crystal & symmetry & system & theory & remark & resistivity ρ at 300 K [uOhm cm] & lab value \\
\hline
D022 TiAl3 & I4/mmm & +2% uniaxial strain along [110] & GGA-PBEsol & - & 11.2 & TiAl3 (I4/mmm): resistivity 20 μΩ cm (film, approximate value) \\
AlInNSb & R3m & on the lattice of InGaNSb & GGA-PBEsol & doubtful & 41.4 & - \\
hexagonal B$_{2}$Nb & - & - & GGA-PBEsol & doubtful & 8.6 & resistivity 32 μΩ cm (300 K) \\
fluorite-type LaH2 & Fm-3m & - & GGA-PBEsol & - & 16.3 & resistivity 30 μΩ cm (295 K) \\